Simulation summary

* Fe₆Rh₂Pt (P3̄m1): r2SCAN meta-GGA modulus of elasticity in shear 79 GPa, E 209 GPa
* RbTiCdAs₂ (Pbcm): r2SCAN meta-GGA (remark: the magnetic order is undecided) maximum local magnetic moment 0.85 Bohr magnetons, Js 0.09 T, spin polarization ratio at the Fermi energy (absolute value) 91 %, FM stabilisation energy against the most favourable competing order 0.0 meV per magnetic atom
* LaVF7 (P212121): r2SCAN+U+rVV10 (remark: the magnetic order is undecided) magnetization M 0.1 Bohr magnetons per atom
* Fe7Co3Al10 (P2/m), (30-2) surface: DFT (PBEsol) workfunction 4.7 eV
* RbSrBr₃ (Pnma): r2SCAN meta-GGA modulus of elasticity in shear 7 GPa, E 19 GPa
* MnFe₂Al₂ (I4mm): r2SCAN meta-GGA maximum local magnetic moment 3.34 Bohr magnetons, Js 1.41 T, spin polarization ratio at the Fermi energy (absolute value) 55 %, FM stabilisation energy against the most favourable competing order 31 meV per magnetic atom
* Sr2FeAuS4 (Pccm): r2SCAN meta-GGA magnetization M 0.0 Bohr magnetons per atom
* PrZn₃MnN₄ (C2/m): r2SCAN meta-GGA cell volume per atom 12 A^3/atom
* Y₂C₃Se (C2/m): r2SCAN meta-GGA magnetization M 0.0 Bohr magnetons per atom
* NbF3 (Cmmm): r2SCAN meta-GGA computed smallest direct gap 1.08 eV
* MoAl₄C₃ (R3m): r2SCAN meta-GGA magnetization M 0.0 Bohr magnetons per atom
* AgGa₄SnSb₃ (P4̄3m): r2SCAN+rVV10 density 6.01 g cm⁻³, E_hull (compound itself excluded from the hull) 114 meV atom⁻¹, cohesive energy 3.04 eV/atom, electronic DOS g(EF) 0.10 per eV per atom
* ScGaAl₂O₆ (Pna2₁), (102)-oriented surface: r2SCAN meta-GGA surface energy 1.6 J/m2
* MoRe₃C₂ (P6̄m2), (101̄2)-oriented surface: r2SCAN meta-GGA surface energy 3.7 J/m2
* FeBeB₂ (Amm2): DFT (PBEsol) computed band gap 0.0 eV
* MnIrB (Pmc21): r2SCAN meta-GGA cell volume per atom 12 A^3/atom
* NiCO₃ (nickel carbonate) (P6₃22): HSE06 hybrid DFT magnetization M 0.4 Bohr magnetons per atom
* BaIn2Ge2As2 (R-3m): r2SCAN+rVV10 formation enthalpy -0.5 eV/atom
* CsBO₂ (cesium metaborate) (I4/mcm): HSE06 hybrid DFT computed band gap 6.2 eV
* LaNiSi (P6̄m2): r2SCAN meta-GGA bulk elastic modulus 96 GPa
* SbAsSe3 (P31): r2SCAN+rVV10 cell volume per atom 28 A^3/atom
* BaIn₂ZrSe₆ (P2₁/m): r2SCAN meta-GGA formation enthalpy -1.3 eV/atom
* alpha-triphosphorus pentanitride (C2/c): r2SCAN meta-GGA magnetization M 0.0 Bohr magnetons per atom
* CuVF₃ (P4mm): r2SCAN+U magnetization M 0.0 Bohr magnetons per atom
* Ta₂V₆Ru₁₆ZnGe₇ (Fm3̄m): r2SCAN meta-GGA bulk elastic modulus 252 GPa
* Ni₆FeO₇ (Amm2): r2SCAN+U maximum local magnetic moment 3.35 Bohr magnetons, Js 0.00 T, FM stabilisation energy against the most favourable competing order -100.6 meV per magnetic atom
* Zn₂InO₄ (P2/m): r2SCAN meta-GGA formation enthalpy -1.5 eV/atom
* Sr₃NiO₅ (Pnnm): r2SCAN+U (remark: the magnetic order is undecided) magnetization M 0.0 Bohr magnetons per atom
* ScAl₃O₆ (P3̄m1): r2SCAN meta-GGA cell volume per atom 10 A^3/atom
* Cs3AgI2 (P-3m1), (21-32) surface: r2SCAN meta-GGA surface energy 0.1 J/m2
* SrO₂ (strontium peroxide) (C2/c): the learned potential PET-MAD, at its own relaxed structure and not DFT's mean atomic volume of the MLFF-optimized structure 14.62 A^3/atom, formation energy ΔEf with structures relaxed and evaluated by a machine-learned interatomic potential -2.112 eV/atom, MLIP energy above competing phases (MLIP-relaxed structures) -105 meV atom⁻¹; vs observed: SrO2 (I4/mmm): volume 13.76 Å³/atom (diffraction), formation enthalpy -2.188 eV/atom (298 K)
* TiW3 (Fm-3m): r2SCAN meta-GGA formation enthalpy 0.0 eV/atom